Simulation summary

PBEsol gives V5Si (No. 65) (at 5 GPa) a volume of 12.5 Å³ per atom.
HSE12s predicts that BaAuGa2 (No. 63) (on the lattice of BaCuGa2) has a density of states within about 0.2 eV of the Fermi level of 0.386 states/eV per atom.
r²SCAN+D4 gives La3Mg4Lu (No. 123) (+2.25% biaxial strain in the (001) plane) a density of states within about 0.2 eV of the Fermi level of 1.093 states/eV per atom, an energy relative to the unstrained cell of 4.224 meV/atom and a mean in-plane stress, positive in tension of 0.873 GPa.
HSEsol predicts that In4AlP4Sb (No. 44) (at 4 GPa) (remark: doubtful) has an extinction coefficient at 589 nm of 0.197 and a refractive index at 193 nm of 1.472.
r2SCAN gives Cs2NaScCl6 double perovskite (No. 225) (-2% biaxial strain in the (001) plane) (remark: doubtful: the result may have an error that comes from the set-up or the analysis) an electron effective mass of 2.76 electron masses.
r2SCAN predicts that HfFeRhIn (No. 216) has a density of 11.93 g/cm³, a mean distance to the nearest neighbour of 2.734 Å, a lattice constant a of 6.314 Å and a mean distance from the In site to its 8 nearest neighbours of 2.734 Å.
r2SCAN predicts that KTlCdSnTe4 (No. 23) has a formation energy of -0.60 eV per atom.
PET-MAD-S 1.6 (machine-learned potential) predicts that CsRbNa2SeS (No. 38) has a formation energy of -1.31 eV per atom.
B3PW91 gives Sn3As4 (No. 215) a computed band gap of 1.51 eV.
PBEsol predicts that MnFe6Co (P4/mmm) (-1.5% uniaxial strain along [001]) has a lattice constant a of 3.960 Å, a lattice constant c of 5.501 Å, a density of 8.640 g/cm³, a mean distance to the nearest neighbour of 2.408 Å, a shortest distance from Co to its first shell of neighbours of 2.416 Å and a longest distance from Co to its first shell of neighbours of 2.416 Å.
TM predicts that Hf4MoSi3 (No. 140) (+1.6% biaxial strain in the (110) plane) has a density of states within about 0.4 eV of the Fermi level of 0.552 states/eV per atom.
HSE06 predicts that MgZnS2 (No. 115) (+1.5% biaxial strain in the (001) plane) has a computed band gap of 3.66 eV.
PBEsol predicts that BaHfPb2O6 (No. 99) has a volume of 14.9 Å³ per atom.
HSE06 predicts that K5AgO2Se (No. 123) (-1% uniaxial strain along [001]) has a computed band gap of 2.79 eV.
r²SCAN+D3(BJ) gives Y2CAt2 (No. 164) (on the lattice of In2CAt2) a mean distance to the nearest neighbour of 2.793 Å and a mean distance from the Y site to its 3 nearest neighbours of 2.552 Å.
r2SCAN predicts that Pd (Fm-3m) (-1.5% biaxial strain in the (111) plane) has a volume of 14.8 Å³ per atom. In experiments on unstrained Pd (Fm-3m), the volume is 14.75 Å³/atom (diffraction).
HSE06 gives In2Al4As3P3 (No. 156) (-1.5% biaxial strain in the (0001) plane) an electron effective mass of 0.32 electron masses.
r2SCAN gives Zr2NiGa3 (No. 166) (on the lattice of Zr2AuGa3) a density of states within about 0.2 eV of the Fermi level of 0.835 states/eV per atom.
WC gives Be4HgTe5 (No. 119) an electron effective mass of 0.62 electron masses.
PBEsol predicts that Ca2RhZnO6 (No. 12) (at 2.5 GPa) has a magnetic moment of 0.26 μB per atom.
PBEsol gives Mg2SnSiN4 (No. 82) a lowest optical phonon at the zone centre (negative if imaginary) of 225.7 cm⁻¹, a mean electronic relative permittivity of 5.222, a long-wavelength refractive index (mean over directions) of 2.285 and a birefringence (extraordinary less ordinary index) of 0.092.
rev-vdW-DF2 gives Mn2CSb (No. 194) a formation energy of 0.09 eV per atom.
r2SCAN predicts that Ga6AlSb6As (No. 160) (at 2 GPa) has a volume of 27.2 Å³ per atom.
r²SCAN0 predicts that Ba2Cu2ZnO2S2 (No. 139) (on the lattice of Sr2Cu2ZnO2S2) has a computed band gap of 3.66 eV.
rev-vdW-DF2 predicts that Ta2SnS4Se2 (No. 156) has a formation energy of -0.74 eV per atom.
PBEsol+DMFT predicts that Mn3IrRhSe8 (No. 8) (at 1 GPa) (remark: not the ground state) has a largest lasting moment of a d shell in the paramagnet of 4.224 μB and a largest instantaneous moment of a d shell of 4.294 μB.
PBEsol predicts that Zr2TaMn3 (No. 123) (remark: doubtful) has a largest spin moment on one atom of 0.528 μB.
PET-OMat-S (machine-learned potential) gives NiAs-type PtSb (P63/mmc) a formation energy of -0.42 eV per atom. When PtSb (P63/mmc) is measured, the formation enthalpy is -105 kJ/mol (298.15 K, direct synthesis calorimetry).
PET-OMat-S (machine-learned potential) predicts that Hg6S2SeTe3 (No. 12) has a volume of 25.9 Å³ per atom.
rev-vdW-DF2 predicts that V3S2Te4 (No. 156) (on the lattice of Nb3S2Te4) has a density of states within about 0.2 eV of the Fermi level of 0.643 states/eV per atom, a spin polarisation near the Fermi level of 7.69 % and a largest spin moment on one atom of 1.142 μB.
LDA gives Na2HI (P4/mmm) a volume of 25.6 Å³ per atom.
MACE-MPA-0 (machine-learned potential) predicts that Ti2Pt2InSb (No. 122) (+1.2% biaxial strain in the (001) plane) has a volume of 20.4 Å³ per atom.